compound; symmetry; system; method; remark; result; experiment
Bi2Ti2Sr2OF2; Fmmm; Sb_{Bi}, 1 of 8 replaced; HSE12; doubtful: the cell isn't fully relaxed; density of states within about 0.4 eV of the Fermi energy 0.032 states/eV per atom; -
CdMg2N2; I4/mmm; -; DFT-PBEsol; -; "density of states within about 0.2 eV of the Fermi energy 0.223 states/eV per atom; Hill shear modulus 50.06 GPa; isotropic Young's modulus in the Voigt–Reuss–Hill (VRH) scheme 130.2 GPa; single-crystal elastic constant C11 198.0 GPa; single-crystal elastic constant C12 42.87 GPa; single-crystal elastic constant C13 48.13 GPa"; -
GaBa2Se; Cmcm; (001) face, 6.8 Å thick; DFT-r2SCAN; -; workfunction 2.06 eV; -
W8Nb2Ta; C2/m; -; r2SCAN+SOC; -; density of states within about 0.4 eV of the Fermi energy 0.407 states/eV per atom; -
Sn2SiGe3; P1; Sb_{Ge} (site 3 of 6), 1 of 12 replaced; DFT-HSE06; doubtful; substitution energy E_sub 0.60 eV; -
ZrTe2 (zirconium(IV) telluride); C2/m; (110) face, 10.7 Å thick; optB88-vdW; doubtful; density of states within about 0.2 eV of the Fermi energy 0.378 states/eV per atom; -
ordered Ba0.5Sr0.5; P-3m1; (10-10) face, 11.0 Å thick; DFT-r2SCAN; -; calculated energy gap 0.00 eV; -
rock salt stannous selenide; -; -; MS1; -; V/N 27.1 Å3/atom; volume = 27.27 Å³/atom (diffraction)
InCdRbIBr5; P1; -; LAK; doubtful: it includes the strain energy of another functional's geometry; excess enthalpy over a mechanical mixture of P312 RbCdInBr6 and P312 RbCdInI6 -1.796 meV/atom; -
AuAg2SiSe4; I-42m; Sb substituting for Si, 1 in 4; DFT-PBEsol; -; density of states within about 0.4 eV of the Fermi energy 0.438 states/eV per atom; -
Cs2Li2TiO4; P-1; neutral O vacancy (site 2 of 4), 36-atom cell; DFT-r2SCAN; -; "mean outward displacement of first-shell atoms from the defect site 0.171 angstrom; maximum atomic displacement in the host lattice 0.172 angstrom"; -
Ba2NH (barium hydride nitride); P-3m1; As_{N}, 1 of 9 replaced; AM05; doubtful: it includes the strain energy of another functional's geometry; substitution energy E_sub 0.30 eV; -
NiSi2 (nickel disilicide); Fm-3m; Sc_{Ni}, 1 of 8 replaced; DFT-HSE06; -; density of states within about 0.4 eV of the Fermi energy 0.241 states/eV per atom; -
Ni3Pt4Fe2; C2/m; -; DFT-PBEsol; -; net magnetic moment μ 0.99 Bohr magnetons per atom; -
Al4Ga3Ba; P4/mmm; H_{i}[0], 32 atoms per supercell, pure elements as reference; r2SCAN+SOC; doubtful: it includes the strain energy of another functional's geometry; formation enthalpy 0.61 eV; -
ZrSn3S4Se4; C2/m; I substituting for S (next to 2 Sn and 1 Zr), 1 in 8; DFT-PBEsol; -; substitution energy E_sub -0.25 eV; -
Ba2MgUO6; Fm-3m; H substituting for O, 1 in 18; SevenNet-0+D3(BJ) (machine-learned potential); -; substitution energy E_sub 3.96 eV; -
VTiN; P3m1; (11-20) face, 7.2 Å thick; optB88-vdW; doubtful: it includes the strain energy of another functional's geometry; surface energy σ 3.07 J/m²; -
Ba6Ni5O15; R32; As substituting for Ni (site 2 of 3), 1 in 5; DFT-r2SCAN; -; "lattice parameter along the a axis 9.985 angstrom; cell parameter along the c axis 12.83 angstrom; average of the 6 shortest interatomic distances from the doping site 1.866 angstrom; volume change per atom 1.925 %"; -
In2TeS4; I4/m; Va_{In}[0], calculated in a cell of 28 atoms; PBE0; -; "calculated maximum gap around the Fermi energy 1.299 eV; calculated electronic gap between occupied and empty levels 0.729 eV; total spin moment ms of the cell 3 μ_B; largest single-site spin moment (m_max) 0.215 μ_B"; -
TiTl3OF5; P1; Sb_{Ti}, 1 of 4 replaced; DFT-r2SCAN; -; "total spin moment ms of the cell 1 μ_B; largest single-site spin moment (m_max) 0.169 μ_B"; -
Au2Ho; I4/mmm; (001) face, 9.0 Å thick; DFT-HSE06; -; net magnetic moment μ 1.42 Bohr magnetons per atom; -
CoPdSi; P4/nmm; -; r2SCAN+rVV10; doubtful: it includes the strain energy of another functional's geometry; enthalpy of formation -0.47 eV per atom; -
Al2Cu2NiIrTi2; P-4m2; Cd_{Cu} (site 1 of 2), 1 of 8 replaced; DFT-r2SCAN; -; substitution energy E_sub 1.36 eV; -